Computed values

RuO4 (space group C2/c); r2SCAN+D3(BJ); cell parameter a: 9.142 Å; lattice parameter b: 4.307 Å; cell parameter along the c axis: 8.270 Å; ρ: 3.768 g/cm^3; nearest-neighbor distance averaged over all atoms: 1.688 Å; conventional unit cell angle β: 116.7 deg [measured: density = 3.29 g/cm³ (monoclinic, relative density)]
BaCo2F8 (space group I4/mmm); PBE+U; total magnetic moment per atom: 0.00 μB/atom
TiMoN2 (space group P4/mmm); MACE-MPA-0 (machine-learned potential); cell volume per atom: 9.8 Å³ per atom
Al2NP (space group R3m); AM05; cell volume per atom: 14.9 Å³ per atom
Cd2Zn4S3Te3 (space group Cm), +1% equibiaxial strain in (001); Stillinger-Weber (force field); cell volume per atom: 25.8 Å³ per atom
WMo3S4Se4 (space group Pm), -3% (001) biaxial strain, out-of-plane dimension fixed; PBE+D3(BJ); hole conductivity effective mass (directional harmonic mean): 1.036 m0; total energy per atom referenced to zero strain: 29.18 meV/atom; ⟨σ_∥⟩ (tension positive): -8.709 GPa
CdIn2SnO6 (space group P-6m2); r2SCAN meta-GGA; ρ: 6.673 g/cm^3; nearest-neighbor distance averaged over all atoms: 2.075 Å; cell parameter a: 3.569 Å; cell parameter along the c axis: 12.56 Å; mean distance d_avg of the 5 nearest atoms from the Sn site: 2.028 Å
NbMo (space group Cmmm); MACE-MPA-0 (machine-learned potential); cell volume per atom: 16.8 Å³ per atom
CsO (space group F-43m), P = 1 GPa; AM05; cell volume per atom: 32.1 Å³ per atom [measured: CsO (Immm) at ambient pressure: volume = 26.11 Å³/atom (diffraction)]
CsSb2Se4 (space group P-1), +1% equibiaxial strain in (001); r2SCAN meta-GGA; hole conductivity effective mass (directional harmonic mean): 0.602 m0
NaTmO2 (space group I4_1/amd), +1.5% equibiaxial strain in (001); DFT (PBE); cell volume per atom: 13.7 Å³ per atom
In2GaAlSe6 (space group P-6m2); SevenNet-0 (machine-learned potential); VRH shear modulus G: 6.04 GPa; aggregate Young's modulus Y (VRH): 17.48 GPa; C11: 63.15 GPa; C12: 62.54 GPa; C13: 39.87 GPa; C33: 77.45 GPa
Ga6SeS5 (space group Cm), +1% equibiaxial strain in (100); PBE+D3(BJ); cell parameter a: 15.64 Å; lattice parameter b: 3.683 Å; cell parameter along the c axis: 11.56 Å; ρ: 4.037 g/cm^3; nearest-neighbor distance averaged over all atoms: 2.371 Å; shortest Ga–neighbor distance in the first coordination shell: 2.351 Å
HfSTe, nanosheet, isotropic in-plane strain of +0.75%; HSE06@PBE; calculated band gap: 0.75 eV
FeIn2 (space group Fmmm); DFT (PBEsol) (remark: doubtful: it includes the strain energy of another functional's geometry); formation energy from the elements: 0.08 eV per atom
InCu3O2 (space group R-3m), +2.4% biaxial strain in the (0001) plane; r2SCAN meta-GGA; calculated band gap: 0.00 eV
KLaRu2O6 (space group I-42m); LAK; total magnetic moment per atom: 0.40 μB/atom
CdZnHg2Te4 (space group P-42m), +3% uniaxial strain along [001]; DFT (PBEsol); mean strain normal to the load axis: -1.208 %
Ru4C (space group Pm-3m); r2SCAN meta-GGA; Fermi-level density of states: 1.151 states/eV per atom
Sn2ScTaO6 (space group P4/mmm); DFT (PBEsol) (remark: without LO-TO splitting); ω_max(Γ): 767 cm^-1
Mn3Co2Ni (space group Cmmm); DFT (PBEsol); formation energy from the elements: 0.03 eV per atom
cubic PbTiO3 (space group Pm-3m), started as Pm-3m; TPSS (remark: doubtful: it includes the strain energy of another functional's geometry); formation energy from the elements: -2.36 eV per atom [measured: PbTiO3 (P4mm): formation enthalpy = -1194 kJ/mol (298 K, Kubaschewski's thermochemical tables)]
cubic Ag2O (space group Pn-3m), +0.8% uniaxial strain along [110]; PET-OMat-S (machine-learned potential); cell volume per atom: 18.5 Å³ per atom [measured: unstrained Ag2O (Pn-3m): volume = 17.50 Å³/atom (diffraction)]
TiW2NbSi4 (space group Pmm2), +2% [010] uniaxial strain, lateral dimensions fixed; DFT-LDA; density of states N(E) averaged over approximately E_F ± 0.2 eV: 0.481 states/eV per atom